## orthorhombic V3Tm2Ge4 [Pnma], (010) slab
RPBE results
E_ads(N) from RPBE: -1.09 eV

## monoclinic Fe3VSi2 [C2/m]
r2SCAN meta-GGA results
bulk modulus: 231 GPa

## ReRh2Pt [P4/mmm]
r2SCAN meta-GGA results
volume per atom: 14.3 Å³/atom

## monoclinic RuNb4Ta4 [C2/m], (11-2) slab
r2SCAN meta-GGA results
work function: 3.98 eV

## chalcopyrite silver aluminum selenide, wavelength: 589
HSE06 with independent particles, at 589 nm results
refractive index n at 589 nm from the HSE06 band structure (below the direct band gap): 2.53
optical birefringence at λ = 589 nm calculated from HSE06 bands (provided ħω is below the direct bandgap): 0.038

## tetragonal thallium metaborate [P4_1], (110) slab
r2SCAN meta-GGA results
remark: perhaps lowered by a distortion
γ_surf: 0.26 J m⁻²

## orthorhombic potassium orthonitrate [Pnma]
the study of doping limits (r2SCAN, against HSE06's band edges) results
n-type dopability limit below the conduction-band minimum (CBM): 2.36 eV

## skutterudite cobalt triphosphide
r2SCAN meta-GGA results
ρ: 4.44 g/cc
E_coh: 4.23 eV atom⁻¹
electronic density of states at the Fermi level N(E_F): 0.015 per eV per atom
measured: density = 4.41 g/cm³ (skutterudite, 298 K, X-ray density)

## rhombohedral BiSnCdSb [R3m], (11-23) slab
RPBE results
γ_surf: 0.17 J m⁻²

## perovskite calcium ferrate(IV) [Pnma], (001) slab
r2SCAN meta-GGA results
γ_surf: 1.05 J m⁻²

## scheelite-type CaMoO4 [I41/a]
DD-RSH-CAM with spin-orbit coupling results
calculated band gap: 6.42 eV
measured: band gap = 3.87 eV (powder, optical band gap)

## Mg2Si [Fm-3m]
r2SCAN+rVV10 results
crystal elongation from the Wulff construction: 1
Wulff shape flatness: 1
area-averaged γ of the equilibrium crystal shape (ECS): 0.77 J m⁻²
energy of formation for a particle 5 nanometres in size: -0.058 eV atom⁻¹
sphericity of the Wulff shape: 0.846

## Pd5B [P21/c], (010) surface
RPBE results
γ_surf: 1.15 J m⁻²

## vulcanite copper monotelluride [Pmmn], spin polarization neglected
r2SCAN+rVV10 results
volume per atom: 22.8 Å³/atom
measured: CuTe (Pmmn): volume = 22.45 Å³/atom (diffraction)

## GaAl7N8 [Cm], Pd on Al's site
r2SCAN, against HSE06's band edges results
position of the defect's donor level below E_CBM: 3.83 eV
energy of the defect's acceptor level (E_VBM = 0): 2.73 eV
energy separation between the deepest defect level and the nearest band edge: 2.50 eV
photon energy ħω_max at the maximum of the defect emission band: 2.23 eV
defect capture barrier E_b (classical): 2.45 eV

## BaZrN2 [P4/nmm], ion: Li, by: interstitial, directions: 1
r2SCAN (on a learned potential's structures, which DFT didn't relax again where its forces were small, with any size correction from that potential's own relaxations) results
interstitial Li migration barrier along the lowest-energy path: 0.71 eV

## orthorhombic GaCoLa2O6 [Pmma], neutral O vacancy defect, O-rich growth conditions
r2SCAN+rVV10 results
E_f: 3.95 eV

## trigonal Ga4In2O9 [P-3c1]
DFT (PBEsol) results
ΔH_f: -1.80 eV atom⁻¹

## Nb3Co3C [Fd-3m]
r2SCAN meta-GGA results
ρ: 8.44 g/cc
ΔE vs. competing phases: 36 meV/atom
E_coh: 6.12 eV atom⁻¹
electronic density of states at the Fermi level N(E_F): 0.83 per eV per atom

## orthorhombic AgPdY [Cmcm]
r2SCAN meta-GGA results
total magnetic moment per atom: 0.00 μB/atom

## ZnMnGeO4 [Pnma], (100) surface
r2SCAN meta-GGA results
γ_surf: 0.85 J m⁻²

## rhombohedral TaHfC2 [R-3m]
r2SCAN+rVV10 results
ΔH_f: -0.97 eV atom⁻¹

## cubic Rh31Zr [Pm-3m], spin polarization neglected
r2SCAN meta-GGA results
ΔH_f: -0.07 eV atom⁻¹

## orthorhombic PtHf6C4 [Cmcm]
r2SCAN meta-GGA results
bulk modulus: 207 GPa

## monoclinic ordered ZnSnSb1.5P0.5 [C2]
a fit to the RPA's screening (on r2SCAN's bands) results
screening wavenumber: 1.14 Å⁻¹

## monoclinic TcSn7Ga16O32 [Cm], (11-2) slab
r2SCAN meta-GGA results
remark: may be polar
γ_surf: 0.93 J m⁻²

## tetragonal Cu2SeCl [I-42d]
r2SCAN meta-GGA results
shear modulus G: 11 GPa
tensile modulus: 31 GPa

## AgCd2InSe4 [I-42m]
DD-r2SCANH with spin-orbit coupling results
E_g^dir − E_g (DD-r2SCANH): 0.00 eV

## LaSi2P6 [Cmc21]
r2SCAN+rVV10 results
volume per atom: 20.8 Å³/atom

## cubic SnSr6O8 [Fm-3m]
HSE06 hybrid DFT results
calculated direct band gap: 4.07 eV
calculated band gap with SOC: 3.98 eV
ρ: 4.95 g/cc
ΔE vs. competing phases: 16 meV/atom

## calcite-type gallium borate
DFT (PBEsol) results
ΔH_f: -2.20 eV atom⁻¹

## orthorhombic Pb3Ca7O2 [Cmmm], (010) slab
r2SCAN meta-GGA results
r²SCAN ΔE_ads(H): -0.05 eV